DFT (PBEsol) predicts that CaInGa2 (Cmcm) has a volume of 22 Å³ per atom.
SevenNet-0 (machine-learned potential) gives MgCdZn2S4 (P-42m) a volume of 22 Å³ per atom.
DFT (PBEsol) predicts that Ge₂HgTe₄Zn (C2/m, monoclinic) has a volume of 25 Å³ per atom.
r²SCAN+D3(BJ) gives CaCu₂Sn₂ (C2/m, monoclinic) a volume of 21 Å³ per atom.
MACE-MPA-0 (machine-learned potential) predicts that AlB₂Ga₂Sb₅ (R3m, rhombohedral) has a volume of 25 Å³ per atom.
HSE06 hybrid DFT gives InMg₂Y₃ (P3̄m1, trigonal) a volume of 27 Å³ per atom.
Measurements on Ir (Fm-3m) find a volume of 14.15 Å³/atom (diffraction). optB86b-vdW predicts that face-centered cubic iridium has a volume of 14 Å³ per atom.
PET-OMat-S (machine-learned potential) predicts that Ba₂CaPbSe₄ (P2/m, monoclinic) has a volume of 33 Å³ per atom.
MACE-MPA-0 (machine-learned potential) gives LaAuAgGe2 (I-4m2) a volume of 21 Å³ per atom.
MACE-MPA-0 (machine-learned potential) gives Ba₄GeSe₄SiTe₄ (Pm, monoclinic) a volume of 36 Å³ per atom.
PET-OMat-S (machine-learned potential) gives AlIn₂N₅Y₂ (R3̄m, rhombohedral) a volume of 13 Å³ per atom.
TM predicts that PbSe₄Sr₃ (P4/mmm, tetragonal) has a volume of 30 Å³ per atom.
SevenNet-l3i5 (machine-learned potential) gives CaFHO (R3m, rhombohedral) (+0.8% isotropic strain within the (0001) plane) a volume of 14 Å³ per atom.
r²SCAN+D3(BJ) predicts that BaSr2CaTa2O9 (P-3m1) has a volume of 14 Å³ per atom.
When Ac2O3 (P-3m1) at ambient pressure is measured, the volume is 18.16 Å³/atom (diffraction). r2SCAN meta-GGA predicts that Ac₂O₃ (actinium oxide) (P3̄m1, trigonal) (pressurized to 4 GPa) has a volume of 18 Å³ per atom.
PET-OMat-S+D3(BJ) (machine-learned potential) gives Ag2ZnSiS4 (Pmn21) a volume of 20 Å³ per atom.
DFT (PBEsol) predicts that Al₂InPSb₂ (Imm2, orthorhombic) has a volume of 28 Å³ per atom.
r2SCAN meta-GGA gives CdHgTe₄Zn₂ (P4̄2m, tetragonal) a volume of 32 Å³ per atom.
SevenNet-0 (machine-learned potential) gives ScHf3C2S2 (P3m1) a volume of 15 Å³ per atom.
r2SCAN meta-GGA predicts that Au₂Cu₃ (I4/mmm, tetragonal) (pressurized to 12 GPa) has a volume of 13 Å³ per atom.
OFR2 predicts that Al₂CaLa (Fm3̄m, cubic) has a volume of 26 Å³ per atom.
mBEEF gives BiLiPb (P4/nmm, tetragonal) a volume of 26 Å³ per atom.
LAK predicts that MgNbPt2 (P4/mmm) has a volume of 16 Å³ per atom.
DFT-LDA predicts that LaGaAl (P-6m2) has a volume of 23 Å³ per atom.